When SrPbTiSnO6 (Pmmm, No. 47) is calculated with LDA+U, the V/N is 12.6 A^3/atom.

When Ta2NiS5 (Cmcm) is measured, a = 3.415, b = 12.146, c = 15.097 Å (orthorhombic, earlier experimental structure determination, on the paper's own axes). We ran PBE+D3(BJ) on Ta2NiS5 (Cmcm, No. 63) and found that its a-axis length is 3.365 angstrom, its length of lattice vector b is 11.99 angstrom, its cell parameter along the c axis is 15.01 angstrom, its theoretical density is 6.370 g/cc, its mean nearest-neighbour distance is 2.338 angstrom and its smallest first-neighbour distance of sulfur is 2.209 angstrom.

We ran MACE-MPA-0 (machine-learned potential) on NiFe2Co (I4/mmm) and found that its lowest optical-branch frequency at the BZ center (negative for an imaginary mode) is 142.6 cm-1.

We ran GGA-PBE on a 2D form of ordered VSe1.5Te0.5 (+1.2% biaxial strain in its plane) and found that its mean nearest-neighbour distance is 2.547 angstrom, its vertical distance between the top and bottom atoms is 3.421 angstrom, its smallest first-neighbour distance of tellurium is 2.731 angstrom and its longest Te bond length in the first coordination shell is 2.731 angstrom.